Simulation summary

Q: What does r²SCAN give for AsTeSe2 (#1)?
A: The ΔHf is -0.06 eV atom⁻¹.

Task: estimate the r²SCAN result for wurtzite MgSe (P63mc).
Answer: ΔHf -1.47 eV atom⁻¹
In the lab, MgSe (NaCl type (B1), Fm-3m) shows a formation enthalpy of -272 kJ/mol (298 K).

Q: What does r²SCAN give for silver magnesium scandium fluoride (Ag2MgScF7) (#44)?
A: The ΔHf is -3.02 eV atom⁻¹.

Q: What does r²SCAN give for TiAl3 (I4/mmm)?
A: The ΔHf is -0.44 eV atom⁻¹.
When TiAl3 (γ, I4/mmm) is measured, the formation enthalpy is -142.3 kJ/mol.

Q: What does r²SCAN give for strontium copper oxide (Sr3Cu2O5) (#71) (spin polarization neglected)?
A: The ΔHf is -2.15 eV atom⁻¹.

Q: What does r2SCAN+rVV10 give for ordered SnTe0.75S0.25 (#13)?
A: The ΔHf is -0.30 eV atom⁻¹.

Task: estimate the r2SCAN+rVV10 result for C2N2SeS2 (Pnma).
Answer: ΔHf 0.42 eV atom⁻¹

Q: What does r²SCAN give for FeS2Cl5 (P1)?
A: The ΔHf is -0.62 eV atom⁻¹.

Task: estimate the r2SCAN+rVV10 result for Ge3Se4 (#19).
Answer: ΔHf -0.18 eV atom⁻¹

Q: What does HSE06+D3 give for SiSeS (P21/c)?
A: The ΔHf is -0.61 eV atom⁻¹.

Q: What does r²SCAN give for MnPdGe (P-62m)?
A: The ΔHf is -0.41 eV atom⁻¹.

Task: estimate the r²SCAN result for disodium trititanate (#11).
Answer: ΔHf -3.02 eV atom⁻¹
When Na2Ti3O7 (P21/m) is measured, the formation enthalpy is -3479.8 kJ/mol, or -3.0055 eV/atom (monoclinic, 298.15 K).

Q: What does r2SCAN+U give for cesium molybdenum oxide (Cs2Mo3O10) (#15)?
A: The ΔHf is -2.09 eV atom⁻¹.
As measured, it has a formation enthalpy of -3075 kJ/mol (monoclinic, powder, 298.15 K, solution calorimetry).

Q: What does r²SCAN give for irarsite (IrAsS) (#198)?
A: The ΔHf is -0.70 eV atom⁻¹.

Task: estimate the r²SCAN result for Li3HgN (Pm-3m).
Answer: ΔHf -0.34 eV atom⁻¹

Q: What does r²SCAN give for orthorhombic molybdenum nickel boride?
A: The ΔHf is -0.50 eV atom⁻¹.

Q: What does r²SCAN give for titanium niobium boride (Ti2Nb3B6) (#65)?
A: The ΔHf is -0.93 eV atom⁻¹.

Q: What does r²SCAN give for TiRe3 (P63/mmc)?
A: The ΔHf is 0.05 eV atom⁻¹.

Q: What does r2SCAN+rVV10 give for AgHgSbSe2 (#11)?
A: The ΔHf is -0.07 eV atom⁻¹.

Q: What does r²SCAN give for scandium phosphide (Sc3P2) (#62)?
A: The ΔHf is -1.43 eV atom⁻¹.

Q: What does r²SCAN give for C14 zirconium dialuminide?
A: The ΔHf is -0.61 eV atom⁻¹.
In the lab, it shows a formation enthalpy of -147 kJ/mol, or -0.508 eV per atom (give or take 0.024, at 298 K, from a review of thermodynamic studies).

Q: What does r2SCAN+rVV10 give for sodium magnesium arsenide (NaMgAs) (#129)?
A: The ΔHf is -0.78 eV atom⁻¹.

Q: What does r2SCAN+rVV10 give for silver zinc indium telluride (AgZnInTe3) (#8)?
A: The ΔHf is -0.38 eV atom⁻¹.

Q: What does r²SCAN give for L21-Ni2TiAl?
A: The ΔHf is -0.64 eV atom⁻¹.

Task: estimate the r²SCAN result for intermetallic Mn5Ga (#65).
Answer: ΔHf -0.10 eV atom⁻¹

Task: estimate the r²SCAN result for intermetallic NiPdSn2 (#164).
Answer: ΔHf -0.34 eV atom⁻¹

Task: estimate the r2SCANh result for lead zirconium oxide (PbZrO4) (#18).
Answer: ΔHf -2.32 eV atom⁻¹

Task: estimate the r²SCAN result for strontium hafnium oxide (Sr4HfO6) (#167).
Answer: ΔHf -3.22 eV atom⁻¹

Q: What does r²SCAN give for yttrium copper germanide (YCu2Ge2) (#139)?
A: The ΔHf is -0.55 eV atom⁻¹.

Q: What does r²SCAN give for intermetallic Nd3Ni2Sn7 (#65)?
A: The ΔHf is -0.61 eV atom⁻¹.

Task: estimate the r²SCAN result for KBr (Pm-3m).
Answer: ΔHf -1.94 eV atom⁻¹
Experimentally, KBr (B1, Fm-3m) has a formation enthalpy of -393.8 kJ/mol (298.15 K).

Q: What does r²SCAN give for filled skutterudite LaFe4P12?
A: The ΔHf is -0.56 eV atom⁻¹.